Compound; Symmetry; expt.; Theory; Atomic volume [Å3/atom]
Se1 Te2; P63mc; -; r2SCAN+rVV10; 31
Gd1 O48 Ti1 V15 Zn7; P1; -; r2SCAN meta-GGA; 11
Ag3 S6 Ta1 Ti1; P3; -; r2SCAN+rVV10; 21
D019 WIr3; P63/mmc; volume = 14.35 Å³/atom (diffraction); r2SCAN+rVV10; 14
Zr3CuBe5; P-62m; -; MS2; 14
C8 Si2 Ti9; P-3m1; -; r2SCAN meta-GGA; 11
Ta3Pt; Pm-3n; -; r2SCAN meta-GGA; 17
CoSn-type PtTl; -; -; r2SCAN meta-GGA; 22
Bi12 O20 Zn1; I23; -; r2SCAN meta-GGA; 16
Mg1 Rh2 Zr1; Fm-3m; -; GGA-PBEsol; 16
B4 Ge1 O7; P2/c; -; r2SCAN meta-GGA; 12
O33 Ta13; C2/m; -; r2SCAN meta-GGA; 14